First-principles data

simple cubic Ge in Pm-3m
functional: PBEsol
volume: 18.9 Å³/atom
lab value: Ge (Fd-3m): volume 22.63 Å³/atom (diffraction)

rock-salt AlP in Fm3̄m, #225
functional: SevenNet-l3i5 (machine-learned potential)
volume: 15.9 Å³/atom